Ga₄SeS₃ (space group Pm, No. 6) by r²SCAN+D3(BJ) (remark: doubtful: it includes the strain energy of another functional's geometry) -> heat of formation -0.72 eV atom⁻¹
Co-Ag-Cu compound CoAgCu₂ (space group Pmm2, No. 25), +0.8% uniaxial strain along [001] by GGA-PBEsol -> calculated band gap 0.00 eV
Fe-Ni compound Fe₇Ni (space group P-6m2, No. 187), -3% uniaxial strain along [0001], other dimensions held by PET-OMat-S (machine-learned potential) -> strain energy Es 12.17 meV/atom, axial stress under uniaxial loading (tensile positive) -13.48 GPa
Hf2Zr3S10 (space group I4/mmm) by MACE-MPA-0 (machine-learned potential) -> lowest ω_opt(Γ) (< 0 if imaginary) -69.96 1/cm
Rb₄NCl (space group C2/m, No. 12) by PET-OMat-S (machine-learned potential) (remark: doubtful: it relaxed to a cell whose proportions differ from the given one's by over 8%) -> lowest ω_opt(Γ) (< 0 if imaginary) 39.88 1/cm
TaVO5 (space group Pmc21), on the lattice of TaNbO5 by LDA+U -> electron effective mass m* 1.36 m0
LiNbO3-type ZnSnO₃ (space group R3c, No. 161) by GGA-PBEsol -> energy difference ΔE with respect to the R32 phase -23.26 meV/atom
magnesium phosphide (Mg₃P₂) (space group Pn-3m, No. 224) by GW (G0W0@PBE) -> calculated band gap 1.71 eV [measured: Mg3P2 (Ia-3): band gap 1.6 eV (approximate value)]
Al-Cu compound Al₂Cu (space group Immm, No. 71) by r²SCAN -> calculated band gap 0.00 eV [measured: Al2Cu (Al2Cu type, I4/mcm): band gap 0 eV (a metal, no gap)]
β-Sn₃N₄ (space group P6₃/m, No. 176), -1% uniaxial strain along [0001] by GGA-PBEsol -> strain energy Es 1.190 meV/atom, axial stress under uniaxial loading (tensile positive) -2.223 GPa
Hf3V2Al3 (space group P63/mcm), on the lattice of Hf3Nb2Al3 by GGA-PBEsol -> density of states within about 0.4 eV of the Fermi energy 0.952 states/eV per atom
titanium niobium aluminum carbide (Ti₃NbAl₂C₂) (space group P-6m2, No. 187) by r²SCAN -> density of states within about 0.4 eV of the Fermi energy 0.329 states/eV per atom
barium hafnium zirconium oxide (Ba₂HfZrO₆) (space group P4/mmm, No. 123), at 12 GPa by GGA-PBE -> density ρ 7.615 g/cm^3, average nearest-neighbor distance 2.225 angstrom, avg. NN distance at the Ba site (12 neighbors) 2.912 angstrom
tantalum tungsten molybdenum carbide (Ta₂WMo₃C₆) (space group Cm, No. 8), +1.5% uniaxial strain along [001] by GGA-PBEsol -> calculated band gap 0.00 eV
yttrium scandium tantalum oxide (YScTa₂O₈) (space group P2, No. 3), +2% uniaxial strain along [010] by PBEsol0 (remark: doubtful: it includes the strain energy of another functional's geometry) -> strain energy Es 2.374 meV/atom
cubic perovskite SrWO₃, on the lattice of BaWO3 by GGA-PBEsol -> lowest ω_opt(Γ) (< 0 if imaginary) 79.05 1/cm
potassium scandium oxide (KScO₂) (space group R-3m, No. 166), -1.5% uniaxial strain along [1-100] by PET-MAD-S 1.6 (machine-learned potential) -> average volume per atom 13.6 Å³/atom
MgZnO2 (space group P3m1), +0.5% biaxial strain in the (0001) plane by HSE06@PBE -> calculated lowest direct bandgap 3.294 eV [measured: MgZnO2 (alloy, P63mc): band gap 4.5 eV (film)]
strontium tin oxide (SrSnO₃) (space group Imma, No. 74), -3% biaxial strain in the (001) plane by PET-OMat-S (machine-learned potential) -> lowest ω_opt(Γ) (< 0 if imaginary) 83.91 1/cm
hafnium tin oxide (HfSnO₄) (space group P2₁/m, No. 11), +1% biaxial strain in the (010) plane by GGA-PBEsol (remark: doubtful) -> direction-averaged hole mass mh (harmonic mean) 1.668 m0
InPGe (space group P6₃/mmc, No. 194) by GGA-PBE (remark: doubtful) -> density of states within about 0.2 eV of the Fermi energy 0.484 states/eV per atom
magnesium zinc mercury telluride (MgZnHgTe₃) (space group C222, No. 21) by r²SCAN+D3(BJ)-ATM (remark: doubtful: it includes the strain energy of another functional's geometry) -> heat of formation -0.57 eV atom⁻¹
Ga2AlPAs2 (space group Imm2) by GGA-PBEsol (remark: without LO-TO splitting) -> highest-frequency Γ mode without LO–TO splitting 414 1/cm
gallium aluminum oxide (GaAlO₃) (space group R-3c, No. 167) by r²SCAN -> heat of formation -2.58 eV atom⁻¹